Ca2MgS3 (Immm, no. 71) | DFT (r2SCAN) | average volume per atom 21.3 Å³ per atom
Sc2HfGe2 (P4/mbm, no. 127) | DFT (r2SCAN) | average volume per atom 19.7 Å³ per atom
UNi4Sn (F-43m, no. 216) | DFT (r2SCAN) | average volume per atom 14.4 Å³ per atom
(C4H6O4)(CH4N2S)2 (P-1, no. 2) | r2SCAN+rVV10 | average volume per atom 9.9 Å³ per atom [expt.: volume 10.37 Å³/atom (100 K, diffraction)]